First-principles data

| compound | symmetry | system | theory | remark | formation energy [eV per atom] | lab value |
|---|---|---|---|---|---|---|
| orthorhombic Mg3HgSSe3 | #38 | - | SG4 | - | -0.91 | - |
| tetragonal zirconium copper germanide (ZrCuGe) | #129 | - | DFT-PBEsol | - | -0.66 | - |
| monoclinic K2Mg2AsP | #11 | 2 + 2 superlattice | DFT-PBEsol | - | -0.67 | - |
| monoclinic tantalum titanium silicide (TaTiSi4) | #8 | - | rev-vdW-DF2 | doubtful: it includes the strain energy of another functional's geometry | -0.09 | - |
| monoclinic Ag5Sn intermetallic | #5 | - | hybrid DFT (HSE06) | - | -0.01 | - |
| trigonal tantalum vanadium nitride (TaVN2) | #150 | - | r2SCAN+SOC | - | -1.25 | - |
| Pt3Al | P-6m2 | - | hybrid DFT (HSE06) | - | -0.61 | Pt3Al (P4/mbm): formation enthalpy -280 kJ/mol, or -0.7255 eV/atom (quoted from the de Boer 1988 and Pretorius 1991 compilations) |
| Sc2Ge2S7 | C2/m | - | rSCAN | doubtful: it includes the strain energy of another functional's geometry | -1.03 | - |
| BeSeO4 | I-4 | - | DFT (r2SCAN) | - | -1.45 | BeSeO4 (phase not stated): formation enthalpy -890.36 kJ/mol (298.15 K) |
| LiTiRuBi | F-43m | - | DFT (r2SCAN) | - | -0.34 | - |
| rhombohedral magnesium nickel silicide (Mg2Ni3Si) | #166 | - | DFT-PBEsol | - | -0.49 | - |
| trigonal iron aluminum germanide (Fe3Al2Ge) | #164 | - | WC | - | -0.32 | - |